Computed values

PBEsol gives Ti5Ge3 [P63/mcm] a formation energy of -0.77 eV atom⁻¹. In experiments on it, the formation enthalpy is -558 kJ/mol (give or take 0.052, by the third law with an estimated entropy, at 298 K, by Knudsen effusion mass spectrometry).

HSEsol predicts that Li2SiO3 (dilithium metasilicate) [Cmc21] has a volume of 9.6 Å3/atom. In experiments on Li2SiO3 (Cmc21), the volume is 9.84 Å³/atom (diffraction).

BEEF-vdW gives Tm2ZnS4 [Pnma] a formation energy of -1.75 eV atom⁻¹.

vdW-DF2 predicts that α-tungsten monoboride has a cell length a of 3.186 Å and a unit-cell parameter c of 17.268 Å. Measurements on it find a = 3.115, c = 16.93 Å (diffraction).

CAM-B3LYP gives CuP2 (copper diphosphide) [P21/c] (based on the r2SCAN crystal structure) a calculated energy band gap of 4.26 eV. As measured, it has a band gap of 1.51 eV (optical absorption edge at room temperature).

mTASK predicts that Ba3GeS5 [Pnma] (r2SCAN+rVV10 optimized structure) has a calculated lowest direct bandgap of 3.38 eV. Measurements on it find a band gap of 3.0 eV (orthorhombic, single crystal).

BEEF-vdW, with its ensemble's spread predicts that Lu5Sn3 [P63/mcm] has a formation energy of -0.60 eV atom⁻¹.

revPBE predicts that body-centered cubic elemental tantalum has an effective isotropic shear modulus μ of 63.6 GPa, an aggregate Young's modulus of 172 GPa, a polycrystalline Poisson's ratio ν of 0.350, a c11 of 257 GPa, a c12 of 158 GPa and a c13 of 158 GPa. In experiments on Ta (Im-3m), the shear modulus is 68.9 GPa (293 K, isotropic aggregate), the Young's modulus is 180 GPa (bcc), the Poisson's ratio is 0.35 (bcc, soft annealed), the C11 is 260.23 GPa (cubic, single crystal, 298 K) and the C12 is 161 GPa (bcc, single crystal, 298 K).

rVV10 gives AuCu3-type uranium trialuminide (remark: in its own antiferromagnetic order) a magnetization M of 0.00 μB per atom.

r2SCAN+D4 predicts that rhombohedral KIO3 [R3m] has a volume of 17.5 Å3/atom. In experiments on KIO3 (P1), the volume is 17.78 Å³/atom (diffraction).

RPBE gives titanium carbosilicide MAX phase a longitudinal sound velocity of 8.96 km/s, a shear wave velocity of 5.51 km/s and a θ_Debye of 784 K. Experimentally, it has a longitudinal speed of sound of 9.185 km/s (polycrystal, resonant ultrasound spectroscopy), a transverse speed of sound of 5570 m/s (312 MAX phase) and a Debye temperature of 784 K (312 MAX phase, from elastic constants).

r2SCANh gives NaCrSi2O6 [C2/c] a calculated lowest direct bandgap of 4.45 eV.

r2SCAN+rVV10 gives SmBiW2O9 [Pnma] a cell length a of 32.282 Å, a b-axis length of 5.644 Å and a unit-cell parameter c of 3.987 Å. When it is measured, a = 32.38, b = 5.664, c = 3.996 Å (293 K, diffraction, on the paper's own axes).

PET-OMATPES (a learned potential that was trained on r2SCAN), at its own relaxed structure and not DFT's predicts that PdSn2 [I41/acd] has a volume of 21.9 Å3/atom. In experiments on it, the volume is 21.37 Å³/atom (diffraction).

CAM-B3LYP gives AgBiP2Se6 [R-3] (r2SCAN+rVV10 optimized structure) a calculated energy band gap of 4.43 eV. In experiments on it, the band gap is 1.6 eV (an indirect gap, at 20 K, by optical transmission, on a thin flake).

r2SCAN+D3 gives wolframite-type zinc tungsten oxide (remark: without LO-TO splitting) an ω_max(Γ) of 906 cm^-1. As measured, it has a highest zone-centre phonon of 906 cm⁻¹ (Raman spectroscopy).

BLYP predicts that Be2C (diberyllium carbide) [Fm-3m] has a volume of 6.8 Å3/atom. In experiments on Be2C (Fm-3m), the volume is 6.77 Å³/atom (diffraction).

r2SCAN gives nichromite (nickel(II) chromite) (remark: in the listed cell's axes, as a mean over any domains of the calculated I4_1md structure) a c11 of 260 GPa, a c12 of 168 GPa, a c13 of 168 GPa, a c33 of 260 GPa, a c44 of 77.9 GPa and a c66 of 77.9 GPa. Experimentally, NiCr2O4 (Fd-3m) has a C11 of 252 GPa (spinel), a C12 of 140 GPa (spinel) and a C44 of 83.5 GPa (spinel).

BLYP gives rock-salt barium monosulfide a formation energy of -2.25 eV atom⁻¹. In experiments on it, the formation enthalpy is -443.5 kJ/mol (NaCl type, 298 K).

r2SCAN+D4, under hydrostatic pressure predicts that wolframite-type magnesium wolframate has a K_0 of 152 GPa. Experiment gives MgWO4 (P2/c) a bulk modulus of 160 GPa (wolframite, powder, high-pressure x-ray diffraction).

PBEsol predicts that rock-salt lanthanum mononitride has a longitudinal sound velocity of 5.62 km/s, a shear wave velocity of 3.14 km/s and a θ_Debye of 397 K. As measured, LaN (Fm-3m) has a Debye temperature of 300 K (B1, calorimetric, computed per mole of metal atoms only, low-temperature specific heat).

LDA predicts that RuO2 (ruthenia) [P42/mnm] has a volume of 10.0 Å3/atom. Experimentally, it has a volume of 10.46 Å³/atom (diffraction).

LAK gives Pb3(B3O7)(NO3) [Pnma] a formation energy of -1.77 eV atom⁻¹.

HSEsol gives ilmenite nickel titanium trioxide [R-3] (remark: the highest polar mode's) a transverse optical phonon frequency at the Γ point of 712 cm^-1.